DFT results

Compound & Space group & Case & measured & Method & Remark & Result \\
\hline
Sb2O2BrI & P4mm, no. 99 & - & - & PBE+D3 & doubtful & harmonic average of the effective mass of holes over crystal directions 0.574 m_0 \\
β-Ge3N4 & P63/m, no. 176 & - & Ge3N4 (phase not stated): formation enthalpy -65.27 kJ/mol, or -0.09664 eV/atom (298 K) & RPBE+D3 & doubtful: it includes the strain energy of another functional's geometry & formation enthalpy 0.06 eV per atom \\
hcp Co & P63/mmc, no. 194 & - & density 8.89 g/cm³ (hexagonal, 293 K), a = 2.51, c = 4.068 Å (hcp, 298 K) & GGA-PBEsol & - & D_calc 9.435 g/cm^3; ⟨dNN⟩ 2.440 angstrom; a-axis lattice constant 2.456 angstrom; c lattice constant 3.970 angstrom; shortest Co–X distance (X any atom) 2.440 angstrom \\
HfPtS2Se2 & Pm, no. 6 & - & - & PBE+D3(BJ) & - & average electron effective mass 0.50 m_0 \\
TaNiGa2 & I4/mmm & - & - & GGA-PBEsol & - & D_calc 10.85 g/cm^3; ⟨dNN⟩ 2.688 angstrom; a-axis lattice constant 3.801 angstrom; average distance from the Ga site to its 12 nearest neighbors 2.739 angstrom \\
AlCu & R-3m, no. 166 & biaxially strained by +1% in the (10-10) plane & unstrained AlCu (C2/m): volume 14.03 Å³/atom (diffraction) & EAM (force field) & - & mean atomic volume 13.5 Å³ per atom \\
HfZrNbN3 & Imm2, no. 44 & - & - & LAK & - & density of states within about 0.2 eV of the Fermi energy 0.303 states/eV per atom \\
NaLiS2 & P63/mmc & +0.8% uniaxial strain along [1-100] & - & GGA-PBEsol & - & harmonic average of the effective mass of holes over crystal directions 0.691 m_0; energy difference ΔE with respect to the unstrained lattice 0.138 meV/atom; longitudinal stress in uniaxial tension (+) or compression (−) 0.339 GPa \\
HfZr2GeO8 & P-4m2, no. 115 & P = 2.5 GPa & - & GGA-PBE & - & harmonic average of the effective mass of holes over crystal directions 1.399 m_0 \\
Li2TaNbO6 & R-3, no. 148 & - & - & GGA-PBE & - & B0 143 GPa \\
rock-salt LiCl & - & biaxially strained by +1% in the (111) plane & unstrained LiCl (NaCl structure, Fm-3m): band gap 9.4 eV & HSE & - & calculated bandgap 7.69 eV \\
In2GeSiO7 & Cm & +2.4% biaxial strain in the (010) plane & - & PBE0@PBE & - & calculated bandgap 4.50 eV \\